Computed values

δ1-MoN was studied in WC, where its volume per atom equals 10 Å³/atom. In the lab, MoN (P63mc) shows a volume of 10.01 Å³/atom (diffraction).
Within GGA-PBEsol, Pt2NiSi6 (P-3m1) is found to have a volume per atom of 15 Å³/atom.
Within GGA-PBEsol, Ca4Pt2FeNiN2 (I4/mmm) ((001) biaxial strain, ε = -0.8%) is found to have a volume per atom of 17 Å³/atom.
CaPd2P2 (P4/mmm) was studied in HSE03+SOC, where its volume per atom equals 17 Å³/atom.
CaLaRu4P4 (Cmmm) was studied in HSE, where its volume per atom equals 16 Å³/atom.
CaScCo2Pb2 (P-3m1) was studied in LDA, where its volume per atom equals 20 Å³/atom.
Within r2SCAN+D3(BJ), rhombohedral BaBiO3 (R-3) (+0.8% strain applied along the [0001] axis) is found to have a volume per atom of 16 Å³/atom. Experiment gives unstrained BaBiO3 (R-3) a volume of 16.58 Å³/atom (diffraction).
Within HSE, Mo4Ir3Rh (I4/mmm) is found to have a volume per atom of 14 Å³/atom.